Calculated properties

With PBE+D3, we obtain for iseite (Mn2Mo3O8) (remark: D3 may have made this false) a formation energy per atom of -1.83 eV atom⁻¹.
With LDA, we obtain for bixbyite In2O3 [Ia-3] a formation energy per atom of -1.88 eV atom⁻¹. When it is measured, the formation enthalpy is -221.5 kcal/mol (298 K).
With PBE+D3, we obtain for manganese aluminate spinel (remark: D3 may have made this false) a formation energy per atom of -2.63 eV atom⁻¹. In experiments on MnAl2O4 (Fd-3m), the formation enthalpy is -2100 kJ/mol, or -3.1098 eV/atom (298 K).
Calculations on tetragonal copper cobalt tin sulfide (Cu2CoSnS4) [I-42m] with LAK yield a formation energy per atom of -0.53 eV atom⁻¹.
With PBE, we obtain for Fe3C-type Pd3Si a formation energy per atom of -0.61 eV atom⁻¹. In experiments on Pd3Si (Pnma), the formation enthalpy is -252.3 kJ/mol.
Calculations on B2 TiOs [Pm-3m] with LDA yield a formation energy per atom of -0.71 eV atom⁻¹.
Calculations on orthorhombic strontium zirconate [Pnma] with vdW-DF3-opt2 yield a formation energy per atom of -3.54 eV atom⁻¹. Measurements on it find a formation enthalpy of -1768 kJ/mol (orthorhombic perovskite, powder, 298.15 K, emf third-law analysis combined with binary oxide data).
With revTPSS, we obtain for awaruite (FeNi3) a formation energy per atom of -0.09 eV atom⁻¹.